Computed values

With r2SCAN, we obtain for Ga3Al3PAs5 [P3m1] a lowest optical phonon at the zone centre (negative if imaginary) of 42.12 cm⁻¹.

With PBE, we obtain for KCuH2O2 [Amm2] a density of 3.014 g/cm³, a mean distance to the nearest neighbour of 1.407 Å, a lattice constant a of 3.651 Å, a lattice constant b of 3.742 Å, a lattice constant c of 11.02 Å and a mean distance from the Cu site to its first shell of neighbours of 2.020 Å.

With PBEsol, we obtain for Ru4GeSi3 [R3] (-2% biaxial strain in the (0001) plane) a lattice constant a of 6.524 Å, a lattice constant c of 8.369 Å, a density of 9.063 g/cm³, a mean distance to the nearest neighbour of 2.379 Å, a shortest distance from Si to its first shell of neighbours of 2.363 Å and a longest distance from Si to its first shell of neighbours of 2.997 Å.

Calculations on an ultrathin sheet of MoReS3Se (-0.75% uniaxial strain along a shortest lattice vector) with r2SCAN (remark: doubtful) yield a work function of 4.8 eV.

With PET-OMat-S (machine-learned potential), we obtain for AlScTa2O8 [P2] a volume of 11 Å³ per atom.

Calculations on MoNbTi2O8 [C2/m] with r2SCAN (remark: doubtful) yield a volume of 11 Å³ per atom.

With PET-OMat-S (machine-learned potential), we obtain for V5Ge3 [I4/mcm] a volume of 14 Å³ per atom. Experiment gives V5Ge3 (P63/mcm) a volume of 14.23 Å³/atom (diffraction).

With rev-vdW-DF2, we obtain for CuFeSeTe [Pmm2] a volume of 22 Å³ per atom.

With MACE-MPA-0 (machine-learned potential), we obtain for hcp Cs (remark: doubtful: it relaxed to a cell whose proportions differ from the given one's by over 8%) an energy relative to the bcc structure of 13.53 meV/atom.

Calculations on Pt3Ni3Si2 [Pmmm] with LDA yield a calculated band gap of 0.0 eV.

With PBEsol, we obtain for WTiN [Pmn21] (on the lattice of ZrTiN) a density of states within about 0.2 eV of the Fermi level of 0.663 states/eV per atom, a Drude plasma energy (mean over directions) of 3.631 eV and a resistivity times mean free path, ρλ (mean over directions) of 13.42 10⁻¹⁶ Ω m².

With PBE+U, we obtain for NaCrSe2 [R-3m] a net moment of 0.8 μB per atom. Experiment gives NaCrSe2 (R-3m) a saturation moment per atom of 0.75 μB (single crystal, in a saturating field, 2 K, SQUID magnetometry).

Calculations on a sheet of WVS4 (+2.4% biaxial strain in its plane) with PBEsol (remark: without LO-TO splitting) yield a top optical phonon of 404 cm⁻¹.

With r2SCAN+rVV10, we obtain for TiNbO4 [P-4m2] (at 6 GPa) a net moment of 0.2 μB per atom.

Calculations on Cd3In2SnO8 [Cm] (+1.6% biaxial strain in the (010) plane) with PBEsol yield an energy relative to the unstrained cell of 2.699 meV/atom and a mean in-plane stress, positive in tension of 2.025 GPa.

Calculations on GaB2Sb2P [Amm2] with SCAN yield a density of states within about 0.4 eV of the Fermi level of 0.271 states/eV per atom.

With HSE06@PBE, we obtain for HfSSe [R3m] a calculated band gap of 0.9 eV.

Calculations on MgZnSi2N4 [P21] (-0.8% uniaxial strain along [100]) with PBEsol yield a volume of 10 Å³ per atom.

With PBEsol, we obtain for Ba8Bi4OH2 [I4/mmm] a volume of 34 Å³ per atom.

With PBE, we obtain for WRuIrPt [Pmm2] a density of states within about 0.2 eV of the Fermi level of 0.880 states/eV per atom and a mean Fermi velocity of 3.280 10⁵ m/s.

With GW (G0W0 from PBE), we obtain for HfPtSi [F-43m] (+2% uniaxial strain along [001]) a calculated smallest direct gap of 2.295 eV.

With PBEsol, we obtain for YScInN3 [P3m1] a mean electron mass of 0.46 electron masses.

Calculations on Au8TeS3Se4 [P3m1] with r2SCAN+D3(BJ) (remark: doubtful) yield a density of states within about 0.4 eV of the Fermi level of 0.354 states/eV per atom.

With PBEsol, we obtain for W5MoN6 [P3m1] (+1.12% shear strain between [0001] and [1-100]) a calculated band gap of 0.0 eV.